Compound; Space group; Case; Functional; Remark; low-frequency dielectric constant; measured
PZT 50/50; P4mm; -; PBEsol; doubtful; 128.4; PbZr0.5Ti0.5O3 (tetragonal perovskite, mainly c-axis oriented, slight rhombohedral content, P4mm): static permittivity 250 (film, along c, 300 K, LCR meter)
Cu3TaTe4; P-43m; -; PBE; -; 9.3; -
BaO2; Cmcm; -; PBEsol; -; 7.7; BaO2 (I4/mmm): static permittivity 10.7 (298 K, at 2 MHz)
GeHfO4; Cmmm; -; PBE; -; 22.0; -
Zn3S2Se; P3m1; (11-20) in-plane biaxial strain of +2.4%, no out-of-plane cell relaxation; PBE; doubtful; 10.8; -
LiBO2; P21/c; at 4 GPa; PBEsol; -; 5.8; -
rutile magnesium fluoride; -; -; PBEsol; -; 5.3; static permittivity 5.5
wurtzite AlN; P63mc; +3.6% uniaxial strain along [11-20]; PBE; -; 9.0; unstrained AlN (P63mc): static permittivity 8.9
CdZnSe2; P-4m2; -; PBEsol; doubtful; 11.1; -
ZnMgO2; R-3m; uniaxial strain ε = -2% along [0001]; PBEsol; -; 15.5; -
BaAgTeF; P4/nmm; -; PBEsol; -; 14.2; -
Y3Na3Se5S; Cm; pressurized to 2 GPa; PBEsol; -; 13.3; -